First-principles data

compound, symmetry, case, theory, remark, result, experiment
In4TeSeS2, P3m1, +1% biaxial strain in the (0001) plane, PBE+D3(BJ), -, lattice constant a 4.074 Å; lattice constant c 32.96 Å; density 5.118 g/cm³; mean distance to the nearest neighbour 2.658 Å; shortest distance from In to its first shell of neighbours 2.577 Å; longest distance from In to its first shell of neighbours 2.809 Å, -
Ti2VPt, "Fm-3m, No. 225", -, GGA-PBEsol, -, elastic constant C12 129.8 GPa; elastic constant C44 64.05 GPa; largest spin moment on one atom 0.789 μB; Poisson's ratio (Hill average) 0.330; longitudinal speed of sound in a polycrystal 5.351 km/s; transverse speed of sound in a polycrystal 2.694 km/s, -
H2CdGeO4, "Pm, No. 6", -, GGA-PBEsol, -, lowest optical phonon at the zone centre (negative if imaginary) 115.5 cm⁻¹, -
LaScTa2O8, "P2, No. 3", -, GGA-PBE, doubtful, hole mass (harmonic mean over directions) 5.545 m_e, -
Ta2Ru2IrCo3, "C2/m, No. 12", "+1.5% equibiaxial strain in (001), other strain components zero", GGA-PBEsol, -, "density of states within about 0.2 eV of the Fermi level 1.029 states/eV per atom; energy relative to the unstrained cell 12.50 meV/atom; mean in-plane stress, positive in tension 9.884 GPa", -
PdCo, "P-3m1, No. 164", -, DFT-LDA, -, net magnetic moment 1.04 μB/atom, "PdCo (alloy, Fm-3m): saturation moment per atom 1.165 μB (magnetic induction)"
ordered InP0.25As0.5Sb0.25, "Amm2, No. 38", -, GFN1-xTB (tight binding), -, volume 28.8 Å³/atom, -
SnSSe, "P63mc, No. 186", -, optB88-vdW, -, computed band gap 0.70 eV, "SnSSe (alloy, P-3m1): band gap 1.59 eV (nanostructure, diffuse reflectance)"
Pb2GeSn, P-4m2, -, vdW-DF-cx, without LO-TO splitting, highest zone-center phonon frequency 177 cm-1, -
ε-cobalt monosilicide, -, +3% equibiaxial strain in (001), GGA-PBE, -, volume 11.3 Å³/atom, -
GaB5N6, "P-62m, No. 189", -0.8% equibiaxial strain in (11-20), GFN1-xTB (tight binding), doubtful: it relaxed to a cell whose proportions differ from the given one's by over 8%, volume 10.5 Å³/atom, -
ordered Rb0.5K0.5DyS2, "C2/m, No. 12", -, GGA-PBE, -, lattice constant a 15.24 Å; lattice constant b 4.077 Å; lattice constant c 7.063 Å; density 4.427 g/cm³; mean distance to the nearest neighbour 2.895 Å; β of the conventional cell 98.83 °, -